Compound & Symmetry & Theory & Result & measured \\
\hline
gold iodide AuI & P4_2/ncm & DFT (r2SCAN) & theoretical density 7.77 g/cc; ΔE vs. competing phases -31 meV atom⁻¹; cohesive energy of the solid 2.43 eV atom⁻¹ & density = 8.25 g/cm³ (tetragonal), cohesive energy = 501 kJ/mol (heats of formation) \\
KLi(OCN)2 & C2/m & hybrid DFT (HSE06) & calculated bandgap 5.78 eV & - \\
Kurrol's salt (NaPO3) & P2_1/c & DD-r²SCANH & calculated bandgap 9.98 eV & - \\
BiCrO3 & Pnma & r²SCAN+U & volume 11.7 Å^3/atom & BiCrO3 (C2/c): volume = 11.77 Å³/atom (80 K, diffraction) \\
K7AsTe2 & P6_3/mmc & DFT (PBE) & net magnetic moment μ 0.00 μB/atom & - \\
barium tantalum molybdenum oxide Ba2TaMoO6 & Fm-3m & r²SCAN+U & theoretical density 7.71 g/cc; ΔE vs. competing phases -78 meV atom⁻¹ & - \\
CuCoF6 & C2/c & r²SCAN+U & calculated smallest valence-to-conduction band separation at the same k-point 1.80 eV & - \\
potassium iron phosphide K5Fe2P4 & I222 & a learned potential & energy of the lowest competing structure found in a search relative to this crystal (both relaxed with a machine-learning potential, not DFT) -29 meV atom⁻¹ & - \\
cesium gold chloride Cs3Au2Cl & P-3m1 & DFT (r2SCAN) & heat of formation -0.98 eV atom⁻¹ & - \\
potassium thallium fluoride KTlF4 & I4_1/a & DFT (PBE) & theoretical density 5.06 g/cc; ΔE vs. competing phases 40 meV atom⁻¹; cohesive energy of the solid 3.40 eV atom⁻¹ & KTlF4 (P31): density = 5.65 g/cm³ (measured density) \\
K4BeN2 & R-3m & r²SCAN+rVV10 & heat of formation -0.14 eV atom⁻¹ & - \\
GdAg6In & Fm-3m & DFT (r2SCAN) & heat of formation 0.01 eV atom⁻¹ & - \\